Within DFT-PBEsol, θ-CuGa2 is found to have an E_f of 0.0 eV/atom.
Ni2CoPtB2 (Fmm2) was studied in DFT-PBE, where its magnetization M equals 0.2 μ_B/atom.
Mn2CaSb2 (P-3m1) (at 6 GPa) was studied in SevenNet-l3i5 (machine-learned potential), where its cell volume per atom equals 21 A^3/atom.
SnIn (Cmme) (at 1 GPa) was studied in DFT-PBE, where its cell volume per atom equals 27 A^3/atom.
Within DFT-r2SCAN, Cd4SeTe3 (P-4m2) is found to have an E_f of -0.6 eV/atom.
MoNb2Ta2C5 (R-3m) was studied in DFT-PBE, where its cell volume per atom equals 11 A^3/atom.
Within DFT-r2SCAN, InSc2YN4 (R-3m) (-2.4% uniaxial strain parallel to [0001]) is found to have a harmonic mean of the directional hole effective masses of 0.592 m₀.
Within DFT-PBE, Pb6SnSeTe6 (R3m) is found to have a cell volume per atom of 34 A^3/atom.
Within DFT (LDA), VNbSe4 (P-6m2) is found to have a magnetization M of 0.1 μ_B/atom.
Within DFT-PBE, TiO2 (P42/nmc) (same cell size and shape as ZrO2) (remark: without LO-TO splitting) is found to have a highest Γ-point phonon frequency of 548 1/cm. As measured, unstrained TiO2 (rutile, P42/mnm) has a highest zone-centre phonon of 826 cm⁻¹ (single crystal, B2g mode).
Within DFT-PBE, CoAg3Cu2 (P4mm) (at 3 GPa) is found to have a calculated band gap of 0.0 eV.
Within DFT-PBE, a sheet of MoS2 (on the lattice of MoSe2) is found to have an E_vac − E_CBM of 4.9 eV.
rutile NbO2 (P42/mnm) was studied in PW91, where its density of states N(E) averaged over approximately E_F ± 0.2 eV equals 0.489 states/eV per atom.
Within DFT (LDA), cubic perovskite TiBaO3 (+2% biaxial (111) strain at constant perpendicular cell length) is found to have an electron effective mass of 0.59 m₀. Experimentally, unstrained TiBaO3 (phase not stated) has an electron mass of 10 m_e (smallest effective mass, slightly oxygen-deficient).
BiSb3Te6 (R3m) (-0.5% biaxial strain in the (0001) plane) was studied in DFT (LDA), where its cell volume per atom equals 31 A^3/atom.
Within DFT-PBE, Zn4C3 (R-3m) is found to have a density of states N(E) averaged over approximately E_F ± 0.2 eV of 0.622 states/eV per atom.
Within HSEsol, ZrTa2SnS8 (P2) is found to have a calculated band gap of 0.0 eV.
HfTa2Nb2N5 (I4mm) (I4mm order with 40% unlike pairs) was studied in DFT-PBEsol, where its density of states N(E) averaged over approximately E_F ± 0.4 eV equals 0.345 states/eV per atom.
GaAlNP (P3m1) was studied in PET-OMAD-S (machine-learned potential), where its cell volume per atom equals 15 A^3/atom.
TiC (P63/mmc) was studied in SCAN, where its density of states N(E) averaged over approximately E_F ± 0.2 eV equals 0.103 states/eV per atom.
Ti4NbN5 (R-3m) was studied in rev-vdW-DF2, where its E_f equals -1.8 eV/atom.
InCu2Ag (F-43m) was studied in DFT-PBEsol, where its density of states N(E) averaged over approximately E_F ± 0.2 eV equals 0.267 states/eV per atom and its Fermi velocity averaged over the Fermi surface equals 12.86 10⁵ m/s.
Within revPBE, NbTaK2O6 (P4mm) (under biaxial strain of +2% in the (001) plane) (remark: doubtful) is found to have a harmonic mean of the directional hole effective masses of 1.585 m₀.
Ta5CN4 (R-3m) was studied in revPBE, where its density of states N(E) averaged over approximately E_F ± 0.2 eV equals 0.373 states/eV per atom.
Within r²SCAN+D3(BJ)-ATM, Nb4LiNa3O12 (C2) is found to have a cell volume per atom of 13 A^3/atom.
Within DFT-PBE, ScInO3 (P3m1) is found to have an E_f of -2.4 eV/atom.
Pb5CdS6 (Cmm2) was studied in HSE06@PBE, where its calculated band gap equals 0.6 eV.
Within DFT-PBEsol, NiRu2VSi4 (Pm) (same cell size and shape as HfRu2NiSi4) is found to have an electron spin polarization in an energy window around E_F of 29.11 % and a largest on-site spin moment of 0.848 μ_B.
Within DFT-r2SCAN, Ge2SSe3 (C2) is found to have a calculated E_g^dir of 2.217 eV.
Within PET-MAD-S 1.6+D3(BJ) (machine-learned potential), cinnabar (HgS) (P3221) (under biaxial strain of -2.25% in the (10-10) plane) is found to have a cell volume per atom of 23 A^3/atom. Experimentally, unstrained HgS (P3221) has a volume of 23.55 Å³/atom (diffraction).
Within DFT (LDA), PbMgO2 (P4/nmm) ([001] axis strained by +1.6%, remaining dimensions unchanged) is found to have a calculated band gap of 1.7 eV.
Within DFT-PBE, CdZnIn4O8 (F-43m) (+0.75% uniaxial strain along [001]) is found to have a cell volume per atom of 14 A^3/atom.